DFT results

compound & symmetry & case & measured & functional & remark & result \\
\hline
Hg$_3$Zn$_3$SeTe$_5$ & Pm, monoclinic & substitutional gold on the mercury site (AuHg) (site 3 of 3), 1-in-6 replacement & - & DFT-LDA & doubtful & total spin moment per cell 0.296 μB; max. atomic spin moment m$_s$ 0.038 μB \\
gallium aluminum nitride (GaAl$_2$N$_3$) & I$\bar{4}$m2, tetragonal & neutral missing nitrogen atom (VN) (next to 4 Al), 54-atom cell, chemical potentials of the pure elements & - & DFT (PBEsol) & - & energy of formation 5.78 eV \\
strontium cobalt niobium oxide (Sr$_2$CoNbO$_6$) & Fm$\bar{3}$m, cubic & substitutional rubidium on the strontium site (RbSr), 1-in-8 replacement & - & hybrid DFT (HSE06) & - & max. atomic spin moment m$_s$ 2.016 μB \\
lithium cyanide (LiCN) & Pnma, orthorhombic & - & volume 17.69 Å³/atom (diffraction) & PET-OMat-S+D3(BJ) (machine-learned potential) & - & cell volume per atom 15.5 Å3/atom \\
InGaBSb3 & Imm2 & (100) surface, 4.1 Å film & - & hybrid DFT (HSE06) & doubtful: it includes the strain energy of another functional's geometry & γ$_{surf}$ 0.40 J m-2 \\
YB & Cmcm & (100) surface, 3.5 Å film & - & r²SCAN+D3(BJ) & doubtful & electronic DOS in a window of about ±0.2 eV centered on the Fermi energy 0.478 states/eV per atom \\
vysotskite (palladium sulfide) & P4$_2$/m, tetragonal & - & - & SCAN+rVV10 & - & theoretical energy of the lowest unoccupied state relative to the highest occupied state 0.178 eV \\
Pd-In compound Pd$_2$In$_3$ & P$\bar{3}$m1, trigonal & substitutional iridium on the palladium site (IrPd), 1-in-12 replacement & - & DFT (PBEsol) & - & electronic DOS in a window of about ±0.4 eV centered on the Fermi energy 0.321 states/eV per atom \\
Ag$_4$Hg$_2$SiGeSe$_4$Te$_4$ & C2, monoclinic & - & - & hybrid DFT (HSE06) & - & theoretical band gap 0.95 eV \\
strontium calcium zirconium oxide (SrCaZr$_2$O$_6$) & Pmn2$_1$, orthorhombic & - & - & DFT (r2SCAN) & - & strong-absorption onset (α = 10 μm⁻¹) 4.854 eV; R(589 nm) 12.77 %; real refractive index (589 nm) 2.112; k (589 nm) 0.000; real refractive index (193 nm) 2.459; k (193 nm) 1.107 \\
uranium copper arsenide (UCu$_2$As$_2$) & P$\bar{3}$m1, trigonal & - & - & rVV10 & - & electronic DOS in a window of about ±0.2 eV centered on the Fermi energy 0.605 states/eV per atom; electron spin polarization in an energy window around E$_F$ 98.37 %; max. atomic spin moment m$_s$ 1.858 μB \\
manganese iron bromide (MnFeBr$_4$) & R$\bar{3}$m, rhombohedral & neutral missing bromine atom (VBr) (next to 3 Fe), 24-atom simulation cell & - & DFT (r2SCAN) & - & electron spin polarization in an energy window around E$_F$ -100 %; total spin moment per cell 35 μB; max. atomic spin moment m$_s$ 4.594 μB \\
Sr-Pt compound Sr$_3$Pt & P312, trigonal & substitutional yttrium on the strontium site (YSr), 1-in-18 replacement & - & DFT (r2SCAN) & - & substitution energy 0.23 eV \\
calcium orthostannate (Ca$_2$SnO$_4$) & Pbam, orthorhombic & - & - & hybrid DFT (HSE06) & - & formation enthalpy -2.57 eV atom⁻¹ \\
YAlN2 & P-4m2 & neutral Y-on-Al antisite, 32-atom cell & - & mBJ & - & theoretical max. energy gap near E$_F$ 2.199 eV; theoretical energy of the lowest unoccupied state relative to the highest occupied state 2.199 eV \\
potassium lithium aluminum hydride (K$_2$LiAlH$_6$) & Fm$\bar{3}$m, cubic & - & - & RPA@r²SCAN & doubtful: it includes the strain energy of another functional's geometry & formation enthalpy -0.37 eV atom⁻¹ \\